Computed values

Calculations on orthorhombic Cd1 Pb3 S4 [Imma] with MS0 yield a mh* (harmonic average over directions) of 0.247 m₀. With r2SCAN+rVV10, we obtain for trigonal Cd1 Ga2 Ge1 O5 [P3m1] (remark: doubtful) a mh* (harmonic average over directions) of 1.481 m₀. Calculations on hexagonal Se2 W1 [P-6m2] (at 2 GPa) with DFT-LDA yield a mh* (harmonic average over directions) of 0.801 m₀. In the lab, Se2 W1 (monolayer, P63/mmc) shows a hole mass of 0.45 m_e (monolayer, temperature dependence of Shubnikov-de Haas oscillation amplitude). Calculations on tetragonal Ag2 Al1 Ga1 S4 [I-4] with GGA-PBEsol yield a mh* (harmonic average over directions) of 0.525 m₀. With HSE, we obtain for KNaSr2Cl6 [R3] (+2.25% uniaxial strain along [11-20], other dimensions held) (remark: doubtful) a mh* (harmonic average over directions) of 1.754 m₀. With GGA-PBEsol, we obtain for PbCdF4 [P4/mmm] a mh* (harmonic average over directions) of 2.259 m₀, a GH of 24.75 GPa, a modulus of elasticity (Hill average) of 68.11 GPa, a Poisson's ratio νH in the Hill approximation of 0.376 and a polycrystalline longitudinal sound velocity of 4.121 km/s. Calculations on C10H8As3O6Nb [C2] with r2SCAN+D3(BJ) (remark: doubtful) yield a mh* (harmonic average over directions) of 6.576 m₀. Calculations on rhombohedral Cd4 Mg3 S6 Se1 [R3m] with r²SCAN yield a mh* (harmonic average over directions) of 0.516 m₀. Calculations on rhombohedral F1 H4 Na5 [R-3m] ((0001)-plane biaxial strain: +1%, cell clamped out of plane) with vdW-DF yield a mh* (harmonic average over directions) of 2.523 m₀, an E_strained − E_unstrained of 0.591 meV/atom and an average of the two in-plane principal stresses (tension taken as positive) of 0.648 GPa. With mTASK, we obtain for hexagonal Gd1 O3 Sc1 [P63/mmc] (remark: doubtful) a mh* (harmonic average over directions) of 1.536 m₀. With GGA-PBEsol, we obtain for monoclinic Al2 B1 In2 P5 [Cm] a mh* (harmonic average over directions) of 0.242 m₀. Calculations on Ruddlesden-Popper Sr2TiO4 [I4/mmm] ((001) biaxial strain, ε = +0.5%) with mBJ yield a mh* (harmonic average over directions) of 1.820 m₀. With GLLB-SC, we obtain for monoclinic Ca1 Mg5 Se6 [C2/m] ((100) biaxial strain, ε = +0.8%) a mh* (harmonic average over directions) of 0.483 m₀. With DFT-LDA, we obtain for N [P63/mmc] (-1% biaxial strain in the (0001) plane) a mh* (harmonic average over directions) of 2.637 m₀, an E_strained − E_unstrained of 0.384 meV/atom and an average of the two in-plane principal stresses (tension taken as positive) of -0.077 GPa. Calculations on trigonal Be1 Cd1 Hg1 Se3 [P3m1] ((0001) biaxial strain, ε = -1%) with GGA-PBEsol (remark: doubtful: the gap is so narrow that the bands may be inverted) yield a mh* (harmonic average over directions) of 0.091 m₀. Calculations on YIn5AlN7 [R3m] with r²SCAN (remark: doubtful) yield a mh* (harmonic average over directions) of 0.673 m₀.